DFT results

MnP-type PdGe (Pnma, orthorhombic) | SCAN | volume per atom 15.8 Å³/atom [measured: volume 15.75 Å³/atom (diffraction)]
BeBr2 (Ibam) | vdW-DF2 | volume per atom 28.4 Å³/atom [measured: volume 26.77 Å³/atom (diffraction)]
LaIr3 (R-3m, rhombohedral) | optB88-vdW | volume per atom 18.9 Å³/atom
Ni (Fm-3m) | HSE06 hybrid DFT | volume per atom 10.8 Å³/atom [measured: volume 10.94 Å³/atom (diffraction)]
Zn3As2 (P42/nmc) | rev-vdW-DF2 | volume per atom 20.7 Å³/atom [measured: volume 20.33 Å³/atom (diffraction)]
pyrite-type OsSe2 | PET-OMat (a learned potential that was trained on PBE), at its own relaxed structure and not DFT's | volume per atom 18.2 Å³/atom [measured: volume 17.52 Å³/atom (diffraction)]
B20 PtAl (P213) | r²SCAN+D3 | volume per atom 14.3 Å³/atom
orthorhombic CsPbBr3 (Pnma) | PBE+D3 | volume per atom 40.0 Å³/atom [measured: volume 39.66 Å³/atom (293 K, diffraction)]
α-Al2O3 | DFT-LDA | volume per atom 8.3 Å³/atom [measured: volume 8.49 Å³/atom (diffraction)]
BaLa2In2Se7 (Pbam, orthorhombic) | r2SCAN meta-GGA | volume per atom 28.1 Å³/atom
Li2Mo2O5(SeO3)2 (Pmn2_1, orthorhombic) | HSE06+D3 | volume per atom 12.6 Å³/atom
LaB6 (Pm-3m) | r²SCAN+rVV10 | volume per atom 10.2 Å³/atom [measured: volume 10.26 Å³/atom (diffraction)]